Simulation summary

According to TM, RbLiMgS2 (space group I-4m2) has a volume per atom of 22.5 A^3/atom.
At the PET-OMat-S (machine-learned potential) level, CsLi2P (space group R-3m) shows a volume per atom of 26.0 A^3/atom.
At the r²SCAN level, Pb3SiGe4 (space group Amm2) shows a volume per atom of 29.0 A^3/atom.
At the PBEsol+D3(BJ) level, Sr2C3 (space group Pnnm) shows a volume per atom of 19.0 A^3/atom.
At the MACE-MPA-0 (machine-learned potential) level, Au7Ge (space group Fm-3m) shows a volume per atom of 18.2 A^3/atom.
At the GGA-PBEsol level, Y2In2S (space group R-3m) shows a volume per atom of 25.5 A^3/atom.
According to HISS, LaNiSi2 (space group R-3m) has a volume per atom of 18.0 A^3/atom.
At the r²SCAN level, ordered Ni2Ga2Si0.5Ge0.5 (space group C2/m) shows a volume per atom of 13.3 A^3/atom.
At the r2SCAN+SOC level, Ta4Al3 (space group P6/mmm) shows a volume per atom of 16.5 A^3/atom.
According to PET-OMat-S (machine-learned potential), CaAl2Te4 (space group Cccm) has a volume per atom of 32.5 A^3/atom.
According to r²SCAN, ordered PbHf0.5Ti0.5Se3 (space group P-1) has a volume per atom of 27.5 A^3/atom.
At the PET-OMat-S (machine-learned potential) level, Al2CS (space group P-4m2) shows a volume per atom of 15.5 A^3/atom.
According to GGA-PBEsol, ordered In0.75Al0.25P0.5As0.5 (space group Amm2) (+1.5% uniaxial strain along [001]) has a volume per atom of 25.5 A^3/atom.
At the HSE level, LaRh2Li4 (space group I4/mmm) shows a volume per atom of 15.8 A^3/atom.
According to GGA-PBEsol, SrSnSe2 (space group Cm) has a volume per atom of 28.3 A^3/atom.
At the r²SCAN level, SrGeF6 (space group Fm-3m) shows a volume per atom of 18.7 A^3/atom.
According to PET-OMAD-S (machine-learned potential), Ru2CO (space group R3m) has a volume per atom of 10.4 A^3/atom.
According to AM05, La4Se3O4 (space group Amm2) has a volume per atom of 20.5 A^3/atom. Experiment gives it a volume of 21.02 Å³/atom (298 K, diffraction).
According to HSE, Pb4CoCuAg2N2 (space group I4/mmm) has a volume per atom of 20.4 A^3/atom.
At the PET-OMAD-S (machine-learned potential) level, YNbO4 (space group P2/c) shows a volume per atom of 12.0 A^3/atom. As measured, YNbO4 (C2/c) has a volume of 12.36 Å³/atom (diffraction).
At the GGA-PBEsol level, ordered Na0.5Li0.5KS (space group C2) shows a volume per atom of 25.1 A^3/atom.
According to EAM (force field), Zr2PdAl3 (space group R-3m) (-1.5% uniaxial strain along [1-100]) (remark: doubtful: it relaxed to a cell whose proportions differ from the given one's by over 8%) has a volume per atom of 18.3 A^3/atom.
At the DFT-LDA level, ZnY3N (space group Pm-3m) shows a volume per atom of 20.3 A^3/atom.
According to HSE, Zr2TiIr2In3 (space group Amm2) has a volume per atom of 19.2 A^3/atom.
According to PET-OMAD-S (machine-learned potential), ordered In0.25Al0.75As0.5Sb0.5 (space group R3m) has a volume per atom of 27.3 A^3/atom.
According to PET-MAD-S 1.6 (machine-learned potential), K2HgSiSe4 (space group I-42m) has a volume per atom of 27.5 A^3/atom.
According to TPSS, ordered In0.5Al0.5MoO4 (space group P-3m1) (-0.5% biaxial strain in the (0001) plane) has a volume per atom of 16.5 A^3/atom.
According to MACE-MPA-0 (machine-learned potential), LiZnPO4 (space group I-4) has a volume per atom of 12.5 A^3/atom. Experiment gives LiZnPO4 (Cc) a volume of 12.02 Å³/atom (diffraction).
At the HISS level, W6RuCo (space group Pm-3) shows a volume per atom of 14.8 A^3/atom.
According to r²SCAN, ScSnTe (space group P4/nmm) (+1% biaxial strain in the (001) plane) has a volume per atom of 25.6 A^3/atom.
According to DFT-LDA, YLuNb2O8 (space group C2) has a volume per atom of 11.7 A^3/atom.
According to r2SCAN+rVV10, SrCu2SiSe2Te2 (space group C2) has a volume per atom of 25.4 A^3/atom.